{"compound": "tetragonal NbP", "space_group": "I4₁md, tetragonal", "experiment": "C11 350 GPa (tetragonal non-centrosymmetric, single crystal, 77 K, ultrasound pulse-echo), C33 280 GPa (tetragonal, 1.8 K, ultrasound pulse-echo with density)", "method": "DFT (PBEsol)", "Voigt–Reuss–Hill shear modulus [GPa]": 115.4, "polycrystalline Young's modulus (Hill) [GPa]": 291.0, "C11 [GPa]": 347.7, "C12 [GPa]": 166.9, "C13 [GPa]": 134.2, "C33 [GPa]": 279.6}
{"compound": "trigonal ScMn₂Sb₂", "space_group": "P3̄m1, trigonal", "system": "+2.4% equibiaxial strain in (0001), other strain components zero", "method": "PW91", "magnetic moment per atom [μ_B/atom]": 0.00}
{"compound": "triclinic ZnGe₂O₅", "space_group": "P1̄, triclinic", "method": "LAK", "conduction-band effective mass [m0]": 0.28}
{"compound": "monoclinic InGaTeSe", "space_group": "P2/m, monoclinic", "method": "r2SCAN meta-GGA", "shortest bond length from Se to its first coordination sphere [angstrom]": 2.844, "maximum first-shell Se–neighbour separation r_max [angstrom]": 3.179}